Calculated properties

Q: What does r²SCAN give for ZrSnS3Se (No. 12)?
A: The reciprocal of the direction-averaged inverse hole effective mass is 0.596 m₀.

Task: estimate the DD-PBE0 result for LiYSeTe (No. 156) (at the lattice parameters of LiScSeTe).
Answer: computed bandgap 2.02 eV

Q: What does r²SCAN give for Sr4YSc7O16 (No. 6)?
A: The ε_s is 18.9.

Q: What does WC give for CuNbO3 (R-3) (remark: doubtful: it includes the strain energy of another functional's geometry)?
A: The E_f is -1.92 eV atom⁻¹.

Task: estimate the DFT-LDA result for Pb4CdSTe4 (No. 160).
Answer: reciprocal of the direction-averaged inverse hole effective mass 0.173 m₀

Q: What does PET-OMat-S (machine-learned potential) give for GaB2 (No. 191) (at the lattice parameters of AlB2)?
A: The minimum optical phonon frequency ω_min at the Γ point (imaginary modes negative) is 172.1 cm⁻¹.

Task: estimate the HSE result for yttrium hypocarbide electride (No. 166) (sheared by +4.5% between the [11-20] and [1-100] axes).
Answer: computed bandgap 0.00 eV
In experiments on unstrained Y2C (R-3m), the band gap is 0 eV (metallic, no gap).

Task: estimate the GFN1-xTB (tight binding) result for SnSi3 (No. 44) (+1.6% [001] uniaxial strain, lateral dimensions fixed).
Answer: minimum optical phonon frequency ω_min at the Γ point (imaginary modes negative) 39.15 cm⁻¹

Q: What does GGA-PBEsol give for Ti4RhAu7 (No. 12)?
A: The near-Fermi-level density of states (DOS, window half-width ≈ 0.4 eV) is 1.013 states/eV per atom, the spin polarization around the Fermi energy is 15.28 %, the Hill-averaged shear modulus G_H is 45.55 GPa, the Young's modulus (Voigt–Reuss–Hill average) is 125.4 GPa, the maximum zone-centre phonon frequency ω_max of the modelled cell is 239.5 cm⁻¹ and the max. atomic spin moment m_s is 0.772 μB.

Task: estimate the DFT-LDA result for BaAgAl2 (R-3m).
Answer: computed bandgap 0.00 eV

Task: estimate the GGA-PBEsol result for BaGa2Te4 (No. 125).
Answer: maximum zone-centre phonon frequency ω_max of the modelled cell 233.8 cm⁻¹, Hill-averaged shear modulus G_H 13.59 GPa, Young's modulus (Voigt–Reuss–Hill average) 34.39 GPa, c11 38.72 GPa, c12 15.41 GPa and c13 14.18 GPa

Q: What does rVV10 give for Sr2Mg3O5 (No. 71) (-0.8% [001] uniaxial strain)?
A: The volume is 13.2 Å3/atom.

Q: What does PET-OMat-S (machine-learned potential) give for Zr3CoNi2Al3 (No. 189)?
A: The E_f is -0.62 eV atom⁻¹.

Q: What does GW (G0W0@PBEsol) give for RuPt (No. 221)?
A: The near-Fermi-level density of states (DOS, window half-width ≈ 0.2 eV) is 1.489 states/eV per atom and the mean Fermi speed is 3.666 10⁵ m/s.

Task: estimate the r²SCAN result for Cs2SnCl2I2 (No. 139) ((100) biaxial strain, ε = +0.8%).
Answer: computed bandgap 1.78 eV
In the lab, unstrained Cs2SnCl2I2 (I4/mmm) shows an optical gap of 2.62 eV.

Task: estimate the HSE06+D3(BJ) result for Pt3Se4Te2 (No. 156) (at a pressure of 0.5 GPa).
Answer: volume 20.1 Å3/atom

Task: estimate the MACE-MPA-0 (machine-learned potential) result for MnCuFe2Pt2Ni6 (No. 107).
Answer: Hill-averaged shear modulus G_H 78.79 GPa, Young's modulus (Voigt–Reuss–Hill average) 207.3 GPa, maximum zone-centre phonon frequency ω_max of the modelled cell 250.9 cm⁻¹, MnFePtNi3–CuFePtNi3 mixing energy (P4mm endmembers as reference) -21.46 meV atom⁻¹, Poisson's ratio (Voigt–Reuss–Hill average) 0.315 and v_L (polycrystal) 5.181 km/s

Task: estimate the DFT-LDA result for HgGaAlS3Se (No. 1).
Answer: bulk modulus 46 GPa

Q: What does r²SCAN give for GeSe2O6 (No. 14) ((100) biaxial strain, ε = -0.5%) (remark: without LO-TO splitting)?
A: The highest phonon wavenumber at q = 0 (without LO–TO splitting) is 855 cm⁻¹.

Q: What does GGA-PBEsol give for Hf2AlSiGe (No. 44)?
A: The computed bandgap is 0.00 eV.

Task: estimate the HSE result for AlGe2Sb (No. 122) (remark: without LO-TO splitting).
Answer: highest phonon wavenumber at q = 0 (without LO–TO splitting) 372 cm⁻¹

Q: What does MACE-MPA-0 (machine-learned potential) give for Mg2Y (No. 139)?
A: The c44 is 32.81 GPa, the Poisson's ratio (Voigt–Reuss–Hill average) is 0.288, the v_L (polycrystal) is 4.459 km/s, the speed of sound (shear waves, polycrystal) is 2.433 km/s and the Debye temperature (elastic) is 272.6 K.

Task: estimate the r²SCAN result for PdAgO2 (No. 47) ((001) biaxial strain, ε = -1%).
Answer: volume 13.5 Å3/atom

Q: What does PET-MAD-S 1.6 (machine-learned potential) give for Cd2Pb2BiAs3 (No. 5)?
A: The minimum optical phonon frequency ω_min at the Γ point (imaginary modes negative) is 31.19 cm⁻¹.